Benchmark for ScZn12 (I4/mmm)

Volume. Calculations give 14.48 Å³/atom with r2SCAN+rVV10, 15.36 Å³/atom with DFT-PBE and 14.68 Å³/atom with DFT (r2SCAN). Measurements give 15.36 Å³/atom (diffraction).